MoNi3 (P63/mmc) was studied in SevenNet-l3i5 (machine-learned potential), where its average volume per atom equals 11.9 A^3/atom. Experiment gives MoNi3 (Pmmn) a volume of 11.90 Å³/atom (diffraction).
The (110) face of Al2CrMn (P4mm, #99) (4.1 Å thick) was studied in HSEsol, where its calculated band gap equals 0.00 eV.
Within rMS-RPBEl, Ta at the Co position in D019 Co3Mo (P6_3/mmc, #194) (1 out of 18) is found to have an electronic density of states near the Fermi level (within about 0.4 eV) of 0.806 states/eV per atom, a spin polarization around the Fermi energy of 9.05 % and a max. atomic spin moment ms of 0.895 μ_B.
Within r²SCAN, Al3Co3Ta2 (P-4m2, #115) is found to have an electronic density of states near the Fermi level (within about 0.4 eV) of 0.647 states/eV per atom, a spin polarization around the Fermi energy of -23.55 % and a max. atomic spin moment ms of 1.577 μ_B.
Within PBEsol, Cu at the Fe position in FeIr7 (I4/mmm, #139) (1 out of 4) is found to have an electronic density of states near the Fermi level (within about 0.4 eV) of 0.976 states/eV per atom, a spin polarization around the Fermi energy of 3.37 %, a total spin magnetic moment of the cell of 3.836 μ_B and a max. atomic spin moment ms of 2.781 μ_B.
Within PBEsol, the (110) surface of Fe3PtPd2 (Pmmm) (6.5 Å film) is found to have a work function Φ of 4.98 eV.
The neutral O vacancy (next to 2 Zr) in Ba3O9TiZr2 (P-3m1, #164) (supercell size: 30 atoms, reference: pure elements) was studied in HSE06 (remark: doubtful: it includes the strain energy of another functional's geometry), where its defect formation energy equals 6.71 eV.
Within rVV10, HfVSe4 (P21/m) is found to have a magnetization M of 0.19 Bohr magnetons per atom.
Within optB88-vdW, Cu at the Mg position in Al3MgRu2 (P4/mmm, #123) (1 out of 9) (remark: doubtful) is found to have an electronic density of states near the Fermi level (within about 0.4 eV) of 0.289 states/eV per atom.
Within HSE06, B substituting for C in SrCF (C2/m) (1 in 8) is found to have a calculated widest gap in the density of states around EF of 2.480 eV, a calculated electronic gap between occupied and empty levels of 2.480 eV, a total spin magnetic moment of the cell of 1 μ_B and a max. atomic spin moment ms of 0.386 μ_B.
CdHg4Se3S2 (P1) was studied in BEEF-vdW, where its average volume per atom equals 30.0 A^3/atom.
Within r²SCAN, Zn at the Al position in Al2Ca3P4 (C2/c, #15) (1 out of 8) is found to have a substitutional energy of 1.56 eV.
The (10-10) face of Cl3CoTl (P6_3/mmc, #194) (11.7 Å thick) was studied in HSE06, where its magnetization M equals 0.60 Bohr magnetons per atom.
The neutral Sn self-interstitial in S8Sn3Ti (R-3m, #166) (supercell size: 24 atoms) was studied in TPSS (remark: doubtful: the moment doesn't fit the electron count, so bands are partly filled on this k-mesh), where its total spin magnetic moment of the cell equals 0.827 μ_B and its max. atomic spin moment ms equals 0.339 μ_B.
Sn at the Mo position in HfMoN3Zr (P6_3mc, #186) (1 out of 8) was studied in r²SCAN, where its cell parameter a equals 3.073 Å, its c-axis lattice parameter equals 16.58 Å, its mean distance between the dopant and its 6 nearest neighbours equals 2.253 Å and its relative variation of the volume per atom equals 1.213 %.
Within PBEsol, KS2Ti (R3m, #160) is found to have an electronic density of states near the Fermi level (within about 0.2 eV) of 0.669 states/eV per atom and an average Fermi velocity of 2.889 10⁵ m/s.
Within r2SCAN+rVV10, neutral He in an interstitial position in CaCdF6Rb2 (Fm-3m, #225) (supercell size: 40 atoms, reference: pure elements) (remark: doubtful: it includes the strain energy of another functional's geometry) is found to have a defect formation energy of 0.45 eV.
Ca at the Mg position (site 1 of 2) in Mg3Pt12W (P4/mmm, #123) (1 out of 6) was studied in r²SCAN, where its substitutional energy equals 0.06 eV.
Within LDA, Sn at the Ga position (4-fold site) in Ga4O8V (C2/m, #12) (1 out of 8) (remark: doubtful: it includes the strain energy of another functional's geometry) is found to have a substitutional energy of 2.10 eV.
Within PBEsol, Ta at the Nb position in Ba4Nb2O9 (P6_3/m, #176) (1 out of 4) is found to have a substitutional energy of -0.58 eV.
The neutral As vacancy in AsLa2Te (R-3m, #166) (supercell size: 28 atoms) was studied in r2SCAN+D3(BJ)-ATM, where its electronic density of states near the Fermi level (within about 0.4 eV) equals 0.477 states/eV per atom.
Within vdW-DF-cx, the (100) face of CaF6Mn (C2/m, #12) (11.7 Å thick) (remark: doubtful: it includes the strain energy of another functional's geometry) is found to have an E_surf of 0.43 J m-2.
The (11-20) face of Li2MgN2Zn (R3m, #160) (3.5 Å thick) was studied in HSE06, where its ionization potential (IP) equals 3.69 eV.
The (100) face of Cd3Se2Te3Zn2 (Imm2, #44) (4.3 Å thick) was studied in PBEsol, where its E_surf equals 0.25 J m-2.
Within PBEsol, the (110) face of CoV (Pm-3m, #221) (12.1 Å thick) is found to have an electronic density of states near the Fermi level (within about 0.2 eV) of 1.117 states/eV per atom, a spin polarization around the Fermi energy of 53.06 % and a max. atomic spin moment ms of 1.227 μ_B.
The (010) face of Cd4HgS3Se2 (R3m, #160) (4.2 Å thick) was studied in HSE06, where its E_vac − E_CBM equals 3.64 eV.
BiOS2Sb (Cmme, #67) was studied in r2SCAN+D3(BJ), where its calculated widest gap in the density of states around EF equals 0.321 eV and its calculated electronic gap between occupied and empty levels equals 0.321 eV.
Within HSE06, the (10-10) surface of YScN2 (R-3m) (3.8 Å film) is found to have a calculated band gap of 2.31 eV.
The (100) face of As2Mo (Cmc2_1, #36) (9.7 Å thick) was studied in r²SCAN, where its E_surf equals 1.90 J m-2.
Within r²SCAN, the neutral Ge vacancy in GeSiTa2Ti2 (P4mm, #99) (supercell size: 24 atoms, reference: pure elements) is found to have a defect formation energy of 3.98 eV.
The (11-20) surface of Ta2MoN3 (P-6m2) (7.3 Å film) was studied in HSE06, where its electronic density of states near the Fermi level (within about 0.2 eV) equals 0.280 states/eV per atom.
The (100) face of Br5Fr2NbSe (I4mm, #107) (3.8 Å thick) was studied in HSE06, where its E_vac − E_CBM equals 3.98 eV.